{"compound": "SnPtS₄", "space_group": "C2/m", "system": "-2% biaxial strain in the (100) plane", "method": "PBE0@PBE", "computed VBM–CBM gap [eV]": 2.08}
{"compound": "AsSbSTe₂", "system": "2D sheet, -1% biaxial strain in its plane", "method": "PBE0@PBE", "computed VBM–CBM gap [eV]": 1.75}
{"compound": "Mg₂TiSiO₆", "space_group": "R3", "system": "+3% uniaxial strain along [0001]", "method": "PBE", "computed VBM–CBM gap [eV]": 3.37}
{"compound": "Ta₂VC₃", "space_group": "Immm", "system": "+2.4% biaxial strain in the (100) plane", "method": "PBEsol", "computed VBM–CBM gap [eV]": 0.00}
{"compound": "Pt₂Al₃", "space_group": "P3̄m1", "system": "at 5 GPa", "method": "PBE", "computed VBM–CBM gap [eV]": 0.00}
{"compound": "Li₂CoCl₄", "space_group": "Cmmm", "method": "HSE06", "computed VBM–CBM gap [eV]": 3.89}
{"compound": "Sr2SnTiO6", "space_group": "P4/mmm", "method": "PBE", "computed VBM–CBM gap [eV]": 1.92}
{"compound": "ZrGe₂SiO₈", "space_group": "Cmmm", "method": "AM05", "computed VBM–CBM gap [eV]": 2.41}
{"compound": "AlSb (aluminum antimonide)", "space_group": "R3̄m", "method": "r2SCAN", "computed VBM–CBM gap [eV]": 0.00, "measured": "AlSb (phase not stated): band gap = 1.6 eV (indirect, approximate absorption edge, optical absorption)"}
{"compound": "ordered InAs₀.₂₅Sb₀.₇₅", "space_group": "Cmmm", "method": "LDA", "computed VBM–CBM gap [eV]": 0.00}
{"compound": "beta-Fe₂PO₅", "system": "-1% biaxial strain in the (001) plane", "method": "PBEsol", "computed VBM–CBM gap [eV]": 0.00}
{"compound": "InGaP2", "space_group": "P-4m2", "system": "on the lattice of InGaAs2", "method": "r2SCANh", "computed VBM–CBM gap [eV]": 1.20, "measured": "unstrained Ga0.5In0.5P (alloy, F-43m): band gap = 1.9 eV (298 K, direct, random alloy (disordered Ga/In))"}
{"compound": "wurtzite magnesium telluride", "method": "GW (G₀W₀@PBEsol)", "computed VBM–CBM gap [eV]": 3.69, "measured": "band gap = 3.49 eV (β, wurtzite, direct)"}
{"compound": "PbMgI₄", "space_group": "R3̄m", "method": "LDA", "computed VBM–CBM gap [eV]": 1.37}
{"compound": "HfPtS₄", "space_group": "P2/m", "system": "+2.4% biaxial strain in the (100) plane, other dimensions held", "method": "HSE06", "computed VBM–CBM gap [eV]": 1.39}
{"compound": "ordered W₀.₅Mo₀.₅Se₂", "space_group": "P6̄m2", "method": "PBE", "computed VBM–CBM gap [eV]": 0.77, "measured": "W0.5Mo0.5Se2 (monolayer, P63/mmc): optical gap = 1.65 eV (monolayer, 12 K, photoluminescence)"}
{"compound": "monoclinic ZrO2", "space_group": "P21/c", "method": "HSE06@PBE", "computed VBM–CBM gap [eV]": 5.57, "measured": "band gap = 5.5 eV"}
{"compound": "ordered Si₁.₅Ge₀.₅C", "space_group": "Pm", "method": "PBEsol", "computed VBM–CBM gap [eV]": 0.00}
{"compound": "HfZrSnSe₆", "space_group": "P3m1", "method": "LDA", "computed VBM–CBM gap [eV]": 0.25}
{"compound": "t-hafnium dioxide", "system": "+3% biaxial strain in the (001) plane", "method": "optB88-vdW", "computed VBM–CBM gap [eV]": 4.25, "measured": "unstrained HfO2 (phase not stated): band gap = 5.8 eV"}
{"compound": "In₄Ga₂P₃Sb₂As", "space_group": "Cm", "method": "vdW-DF-cx", "computed VBM–CBM gap [eV]": 0.00}
{"compound": "TiNbN₂", "space_group": "C2/m", "system": "-1.6% uniaxial strain along [100]", "method": "LDA", "computed VBM–CBM gap [eV]": 0.00}
{"compound": "MoSe₂ (molybdenum diselenide)", "system": "2D sheet, +1% uniaxial strain in its plane, at right angles to a shortest lattice vector", "method": "WC", "computed VBM–CBM gap [eV]": 1.55}
{"compound": "InAlN2", "space_group": "P3m1", "method": "HSE06@PBE", "computed VBM–CBM gap [eV]": 2.06, "measured": "Al0.5In0.5N (alloy, wurtzite, P63mc): optical gap = 2.56 eV (film, sputtered on sapphire, degenerate n-type 10^20-10^21 cm-3, Burstein-Moss shifted)"}